Computed values

Crystal	Symmetry	experiment	Theory	Remark	Result
monoclinic Rb<sub>2</sub>WCl<sub>6</sub>	C2/m, monoclinic	-	r2SCAN+U+rVV10	-	highest phonon frequency 347 cm-1; mean phonon frequency 142 cm-1; Debye temperature of the mean phonon frequency 272 K; widest phonon gap 18 cm-1; zero point energy 26.4 meV/atom; isochoric specific heat at 298 K 0.375 J/(g K)
CoSbS	Pbca	Debye temperature = 426 K (orthorhombic Pbca, single crystal, calorimetric, heat capacity)	r2SCAN	-	highest phonon frequency 367 cm-1; highest longitudinal phonon frequency at gamma 367 cm-1; mean phonon frequency 231 cm-1; Debye temperature of the mean phonon frequency 442 K; widest phonon gap 28 cm-1; zero point energy 42.9 meV/atom
Y3O3Se	R-3	-	r2SCAN	-	highest phonon frequency 557 cm-1; highest longitudinal phonon frequency at gamma 554 cm-1; mean phonon frequency 270 cm-1; Debye temperature of the mean phonon frequency 518 K; widest phonon gap 42 cm-1; zero point energy 50.2 meV/atom
tetragonal GeS<sub>2</sub>	I-42d, tetragonal	GeS2 (amorphous): Debye temperature = 170 K (low-temperature limit)	r2SCAN	-	highest phonon frequency 420 cm-1; highest longitudinal phonon frequency at gamma 420 cm-1; mean phonon frequency 235 cm-1; Debye temperature of the mean phonon frequency 452 K; widest phonon gap 98 cm-1; zero point energy 43.8 meV/atom
AgBSe2	P-1	-	r2SCAN+rVV10	-	highest phonon frequency 855 cm-1; mean phonon frequency 234 cm-1; Debye temperature of the mean phonon frequency 448 K; widest phonon gap 219 cm-1; zero point energy 43.5 meV/atom; isochoric specific heat at 298 K 0.310 J/(g K)
trigonal KW<sub>3</sub>Cl<sub>9</sub>	P-31m, trigonal	-	r2SCAN+U	-	highest phonon frequency 338 cm-1; mean phonon frequency 175 cm-1; Debye temperature of the mean phonon frequency 336 K; widest phonon gap 89 cm-1; zero point energy 32.6 meV/atom; isochoric specific heat at 298 K 0.331 J/(g K)
monoclinic Na<sub>2</sub>Fe(SO<sub>4</sub>)F<sub>3</sub>	P2<sub>1</sub>/m, monoclinic	-	r2SCAN+U	-	highest phonon frequency 1271 cm-1; highest longitudinal phonon frequency at gamma 1264 cm-1; mean phonon frequency 378 cm-1; Debye temperature of the mean phonon frequency 725 K; widest phonon gap 309 cm-1; zero point energy 70.3 meV/atom
tetragonal Na<sub>2</sub>Zn<sub>2</sub>O<sub>3</sub>	P4<sub>3</sub>2<sub>1</sub>2, tetragonal	-	r2SCAN	-	highest phonon frequency 663 cm-1; highest longitudinal phonon frequency at gamma 663 cm-1; mean phonon frequency 275 cm-1; Debye temperature of the mean phonon frequency 527 K; widest phonon gap 0 cm-1; zero point energy 51.1 meV/atom
c-Si	-	Debye temperature = 645 K (diamond, 300 K)	r2SCAN	-	highest phonon frequency 518 cm-1; mean phonon frequency 337 cm-1; Debye temperature of the mean phonon frequency 646 K; widest phonon gap 0 cm-1; zero point energy 62.6 meV/atom; isochoric specific heat at 298 K 0.702 J/(g K)
MgB12C2	Imma	-	r2SCAN	-	highest phonon frequency 1246 cm-1; mean phonon frequency 716 cm-1; Debye temperature of the mean phonon frequency 1373 K; widest phonon gap 155 cm-1; zero point energy 133.1 meV/atom; isochoric specific heat at 298 K 0.903 J/(g K)
monoclinic Ag<sub>2</sub>CdSnTe<sub>3</sub>S	Cm, monoclinic	-	r2SCAN+rVV10	may be too low, without LO-TO splitting	highest phonon frequency 309 cm-1
trigonal Bi<sub>4</sub>GeTe<sub>7</sub>	P-3m1, trigonal	Debye temperature = 135.7 K (polycrystal, calorimetric, low-temperature heat capacity)	r2SCAN+rVV10	-	highest phonon frequency 153 cm-1; highest longitudinal phonon frequency at gamma 153 cm-1; mean phonon frequency 83 cm-1; Debye temperature of the mean phonon frequency 160 K; widest phonon gap 0 cm-1; zero point energy 15.5 meV/atom
orthorhombic Mg<sub>2</sub>RuH<sub>4</sub>	Cmcm, orthorhombic	-	r2SCAN	-	highest phonon frequency 1913 cm-1; highest longitudinal phonon frequency at gamma 1909 cm-1; mean phonon frequency 705 cm-1; Debye temperature of the mean phonon frequency 1352 K; widest phonon gap 635 cm-1; zero point energy 131.1 meV/atom
orthorhombic La<sub>3</sub>ScS<sub>6</sub>	Pnnm, orthorhombic	-	r2SCAN	-	highest phonon frequency 396 cm-1; highest longitudinal phonon frequency at gamma 396 cm-1; mean phonon frequency 184 cm-1; Debye temperature of the mean phonon frequency 353 K; widest phonon gap 7 cm-1; zero point energy 34.3 meV/atom
monoclinic Rb<sub>2</sub>TlBi	P2<sub>1</sub>/m, monoclinic	-	r2SCAN+rVV10	-	highest phonon frequency 104 cm-1; highest longitudinal phonon frequency at gamma 103 cm-1; mean phonon frequency 60 cm-1; Debye temperature of the mean phonon frequency 114 K; widest phonon gap 0 cm-1; zero point energy 11.1 meV/atom
rhombohedral Pd<sub>3</sub>Tl<sub>2</sub>S<sub>2</sub>	R-3m, rhombohedral	-	r2SCAN	-	highest phonon frequency 342 cm-1; mean phonon frequency 142 cm-1; Debye temperature of the mean phonon frequency 272 K; widest phonon gap 64 cm-1; zero point energy 26.3 meV/atom; isochoric specific heat at 298 K 0.209 J/(g K)